Simulation summary

Sc4Pd3In (R-3m) was studied in DFT (PBEsol), where its cell volume per atom equals 18.5 Å^3/atom. When ScCo2 (Fd-3m) is measured, the volume is 13.63 Å³/atom (diffraction). Within HSE06 hybrid DFT, cubic Laves phase ScCo2 (remark: doubtful: the cell isn't fully relaxed) is found to have a cell volume per atom of 14.1 Å^3/atom. Within r2SCAN+D3(BJ), GaAlNBi (Pmn2_1) (biaxially strained by +1.2% in the (010) plane) is found to have a cell volume per atom of 20.1 Å^3/atom. Ag5Pd3Al (Imm2) (biaxially strained by -1.2% in the (010) plane) was studied in CHGNet 0.3.0 (machine-learned potential), where its cell volume per atom equals 16.6 Å^3/atom. Within EAM (force field), FePtPdNi (Pmm2) (biaxially strained by -3.6% in the (100) plane) is found to have a cell volume per atom of 12.5 Å^3/atom. MgZrZn (P4/nmm) was studied in r2SCAN meta-GGA, where its cell volume per atom equals 19.5 Å^3/atom. Within r2SCAN meta-GGA, PtAg3Cu4 (Pmm2) (biaxially strained by +0.5% in the (100) plane) is found to have a cell volume per atom of 14.2 Å^3/atom. Ti3MoRu3Co (P4mm) was studied in MACE-MPA-0 (machine-learned potential), where its cell volume per atom equals 14.3 Å^3/atom.